Task: estimate the PBE+D3(BJ) result for trigonal Te in P3121 (remark: doubtful).
Answer: Voigt–Reuss–Hill shear modulus 24.01 GPa, E$_{VRH}$ 59.15 GPa, c$_{11}$ 55.25 GPa, c$_{12}$ 12.27 GPa, c$_{13}$ 33.66 GPa and c$_{33}$ 87.48 GPa
In the lab, it shows a shear modulus of 16.7 GPa (polycrystal, 298 K), a Young's modulus of 40 GPa (hexagonal), a C11 of 32.8 GPa (trigonal, adiabatic), a C12 of 8.6 GPa (trigonal, single crystal, constant electric field), a C13 of 25.7 GPa (trigonal, single crystal, 298 K) and a C33 of 72.2 GPa (single crystal, 295 K, sound velocity).

Q: What does GGA-PBEsol give for Cd$_{3}$HgZn$_{2}$Te$_{6}$ in P3m1, no. 156 (pressurized to 3 GPa)?
A: The average electron effective mass is 0.05 mₑ.

Task: estimate the GGA-PBEsol result for Cs$_{4}$PdNiBi$_{4}$ in C2/m, no. 12.
Answer: cell volume per atom 39 Å^3/atom

Q: What does GGA-PBEsol give for L11 CoPt (magnetic moments reversed on every other (0001) plane)?
A: The total magnetic moment per atom is 0.0 Bohr magnetons per atom.
As measured, CoPt (CuAu type, P4/mmm) has a saturation moment per atom of 1 μB (0 K, ordered state).

Task: estimate the GGA-PBEsol result for Sc4Al3N7 in R-3m (-4.5% biaxial strain in the (0001) plane, other dimensions held).
Answer: calculated smallest valence-to-conduction band gap at the same k-point 1.178 eV

Q: What does MACE-MPA-0 (machine-learned potential) give for Mg$_{2}$BiCl in R3m, no. 160?
A: The cell volume per atom is 28 Å^3/atom.

Q: What does PBEsol+SOC give for CSi5 in P3m1?
A: The N(E) within ~0.2 eV of E$_{F}$ is 0.111 states/eV per atom.

Task: estimate the GGA-PBEsol result for GdYN$_{2}$ in P$\bar{6}$m2, no. 187.
Answer: frequency of the lowest Γ-point optical mode (negative values denote imaginary frequencies) -86.89 cm-1

Task: estimate the GGA-PBE result for galena (PbS) (R3m before relaxation).
Answer: cell volume per atom 27 Å^3/atom
When it is measured, the volume is 25.91 Å³/atom (150 K, diffraction).

Q: What does MACE-MPA-0 (machine-learned potential) give for NdGdV$_{2}$O$_{6}$ in P4/mmm, no. 123?
A: The c$_{44}$ is 24.69 GPa.

Task: estimate the PET-OMAD-S+D3(BJ) (machine-learned potential) result for TaVSe5 in Pm (at 1 GPa).
Answer: cell volume per atom 23 Å^3/atom

Task: estimate the optB88-vdW result for WMoO$_{4}$ in P$\bar{6}$m2, no. 187 (ε$_{biax}$ = -3% in the (0001) plane, all other strains zero).
Answer: direction-averaged hole mass m$_{h}$ (harmonic mean) 0.510 mₑ, total energy per atom referenced to zero strain 46.68 meV atom⁻¹ and average of the two in-plane principal stresses (tension taken as positive) -23.26 GPa